First-principles data

Within r2SCAN+rVV10, Zr$_{3}$GeO$_{8}$ (I$\bar{4}$2m) is found to have a magnetization M of 0.00 Bohr magnetons per atom.
TaSiAs (P4/nmm) was studied in DFT-PBEsol, where its magnetization M equals 0.00 Bohr magnetons per atom.
LiLa2Ir4Ge3 (P-4m2) was studied in DFT-r2SCAN, where its modulus of rigidity (G) equals 50 GPa and its modulus of elasticity in tension equals 134 GPa.
When Ti3Pt (Pm-3n) is measured, the band gap is 0 eV (a metal, no gap). Cr3Si-type Ti$_{3}$Pt was studied in r2SCAN+rVV10, where its computed bandgap energy equals 0.00 eV.
Within DFT-HSE06, Ag$_{2}$SiS$_{3}$ (Cc) is found to have a computed smallest direct gap of 2.56 eV and a computed E$_{g}$ (with SOC) of 2.48 eV.
Ge(SO$_{4}$)$_{2}$ (germanium(IV) sulfate) (C2/c) was studied in r2SCAN+rVV10, where its computed bandgap energy equals 4.80 eV.
Within DFT-r2SCAN, the (001) surface of La2CoSb4 (P-4m2) is found to have an E$_{surf}$ of 0.78 J m⁻².
Within r2SCAN, for the best-conducting or the mean polarisation, TaCoB$_{2}$ (Pnma) (remark: above a zero of ε1 at 0.14 eV that is too damped to count) is found to have a first plasmon energy E$_{p}$ (best-conducting or mean polarisation) of 23.41 eV.